Calculated properties

Within r²SCAN+SOC, rubidium auride (space group Pm$\bar{3}$m) is found to have a volume of 34.3 Å³ per atom. Measurements on it find a volume of 34.41 Å³/atom (293 K, diffraction).
scheelite-type sodium rhenate(VII) was studied in DFT-r2SCAN, where its volume equals 13.7 Å³ per atom.
Within PET-OMat-S (machine-learned potential), TaNS (space group P4/nmm) is found to have a volume of 12.9 Å³ per atom.
Within DFT-PBEsol, Sc$_2$PtZn (space group Fm$\bar{3}$m) is found to have a volume of 17.5 Å³ per atom.
Within DFT-r2SCAN, Ga6PN5 (space group P31m) is found to have a volume of 12.6 Å³ per atom.
Sc$_2$GeHfO$_7$ (space group Cm) was studied in MACE-MPA-0 (machine-learned potential), where its volume equals 13.9 Å³ per atom.
Within DFT-r2SCAN, MoWO6 (space group Amm2) is found to have a volume of 14.1 Å³ per atom.
Within DFT (LDA), PbAlGaO$_4$ (space group Cc) is found to have a volume of 14.0 Å³ per atom.
Within DFT-PBEsol, Ni$_6$AuCu$_2$Sn$_3$ (space group P$\bar{3}$m1) is found to have a volume of 13.3 Å³ per atom.
YPbPS (space group P4/mmm) was studied in PET-OMat-S (machine-learned potential), where its volume equals 24.6 Å³ per atom.
Within PET-MAD-S 1.6 (machine-learned potential), HfZr$_3$NbC$_3$N$_2$ (space group Imm2) is found to have a volume of 12.3 Å³ per atom.
Ag$_3$NO$_4$ (space group P$\bar{4}$3n) was studied in SevenNet-0 (machine-learned potential), where its volume equals 13.2 Å³ per atom.
InGa$_2$AlSb$_4$ (space group Pm) was studied in PET-MAD-S 1.6 (machine-learned potential), where its volume equals 30.6 Å³ per atom.
Within DFT-r2SCAN, BaCaHf$_2$O$_6$ (space group I$\bar{4}$2m) is found to have a volume of 13.6 Å³ per atom.
Ga$_2$AlAsSb$_2$ (space group Imm2) was studied in DFT-PBE, where its volume equals 27.8 Å³ per atom.
InGaAs$_2$ (space group Cm) was studied in DFT-PBEsol, where its volume equals 25.5 Å³ per atom.